First-principles data

The (010) face of TaMo in Cmmm, #65 (11.6 Å thick) was studied in PBE, where its mean density of states in a window of roughly ±0.2 eV centred on EF equals 0.836 states/eV per atom.

LaZrBr2 in R3m was studied in PBE+D3(BJ), where its mean density of states in a window of roughly ±0.2 eV centred on EF equals 1.123 states/eV per atom and its mean magnitude of the group velocity on the Fermi surface equals 1.004 10⁵ m/s.

Within PBEsol, RhSi in P21/c, #14 is found to have a mean density of states in a window of roughly ±0.2 eV centred on EF of 0.097 states/eV per atom.

Within PBE, the (110) face of CsCl-type LiPb (7.4 Å thick) is found to have a mean density of states in a window of roughly ±0.2 eV centred on EF of 0.341 states/eV per atom.

Within PBE, Pt2Si in I4/mmm, #139 is found to have a mean density of states in a window of roughly ±0.2 eV centred on EF of 0.249 states/eV per atom and a mean magnitude of the group velocity on the Fermi surface of 10.58 10⁵ m/s.

Within PBE, the (010) surface of PtNiGeSi in P21/m (7.0 Å film) is found to have a mean density of states in a window of roughly ±0.2 eV centred on EF of 0.443 states/eV per atom.

NbRu2Al in Fm-3m, #225 was studied in r2SCAN+rVV10, where its mean density of states in a window of roughly ±0.2 eV centred on EF equals 0.046 states/eV per atom.

Within PBEsol, the (10-10) face of Nb2C in P-3m1, #164 (10.9 Å thick) is found to have a mean density of states in a window of roughly ±0.2 eV centred on EF of 0.673 states/eV per atom.

Within r2SCAN, RuCoCu2 in P3m1, #156 is found to have a mean density of states in a window of roughly ±0.2 eV centred on EF of 0.653 states/eV per atom, a mean magnitude of the group velocity on the Fermi surface of 4.279 10⁵ m/s, a spin polarization near EF of 16.66 % and a highest spin moment of any atom of 1.888 μB.

The (100) face of Ni2InBi in Pmn21, #31 (8.0 Å thick) was studied in r2SCAN, where its mean density of states in a window of roughly ±0.2 eV centred on EF equals 0.592 states/eV per atom.

The (10-10) surface of alpha-NiS in P63/mmc (9.0 Å film) was studied in LDA, where its mean density of states in a window of roughly ±0.2 eV centred on EF equals 0.701 states/eV per atom.

Within PBE, the (10-10) face of hexagonal PtPb (7.6 Å thick) is found to have a mean density of states in a window of roughly ±0.2 eV centred on EF of 0.769 states/eV per atom.

The (101) face of Ni2B in I4/mcm, #140 (6.5 Å thick) was studied in PBE, where its mean density of states in a window of roughly ±0.2 eV centred on EF equals 0.678 states/eV per atom.

Within PBEsol, the (11-20) face of ZrNbCN in R3m, #160 (4.8 Å thick) is found to have a mean density of states in a window of roughly ±0.2 eV centred on EF of 0.414 states/eV per atom.

Within RPBE, rock-salt CrN (remark: not the ground state) is found to have a mean density of states in a window of roughly ±0.2 eV centred on EF of 1.142 states/eV per atom, a mean magnitude of the group velocity on the Fermi surface of 2.280 10⁵ m/s, a spin polarization near EF of 70.63 % and a highest spin moment of any atom of 2.312 μB. In the lab, it shows an ordered moment of 2.4 μB (for Cr, in the orthorhombic phase below the Néel point, by neutron diffraction).

SrSnP in P4/nmm, #129 was studied in r2SCAN, where its mean density of states in a window of roughly ±0.2 eV centred on EF equals 0.254 states/eV per atom.

The (100) face of NiPdSi2 in Pmn21, #31 (10.2 Å thick) was studied in AM05, where its mean density of states in a window of roughly ±0.2 eV centred on EF equals 0.364 states/eV per atom.

Within PBEsol, MoMn in Cmmm, #65 is found to have a mean density of states in a window of roughly ±0.2 eV centred on EF of 0.982 states/eV per atom, a mean magnitude of the group velocity on the Fermi surface of 4.311 10⁵ m/s, a spin polarization near EF of 39.72 % and a highest spin moment of any atom of 1.520 μB.

The (100) face of WTiO4 in I-4m2, #119 (5.8 Å thick) was studied in r2SCAN, where its mean density of states in a window of roughly ±0.2 eV centred on EF equals 0.406 states/eV per atom.

The (100) face of Nb3V in Pmma, #51 (9.6 Å thick) was studied in PBEsol, where its mean density of states in a window of roughly ±0.2 eV centred on EF equals 1.097 states/eV per atom.

Within PBE+SOC, the (110) surface of TaB in Fm-3m (11.4 Å film) is found to have a mean density of states in a window of roughly ±0.2 eV centred on EF of 0.523 states/eV per atom.

Within PBEsol, beta-tin Si in I41/amd is found to have a mean density of states in a window of roughly ±0.2 eV centred on EF of 0.357 states/eV per atom and a mean magnitude of the group velocity on the Fermi surface of 12.52 10⁵ m/s.

Within PBEsol, a film with its surfaces parallel to the (110) planes of RuRhAl2 (t ≈ 10 Å, outermost Al atoms replaced with Si) is found to have a mean density of states in a window of roughly ±0.2 eV centred on EF of 0.456 states/eV per atom.

rock-salt TiN was studied in r2SCAN, where its mean density of states in a window of roughly ±0.2 eV centred on EF equals 0.385 states/eV per atom and its mean magnitude of the group velocity on the Fermi surface equals 7.632 10⁵ m/s.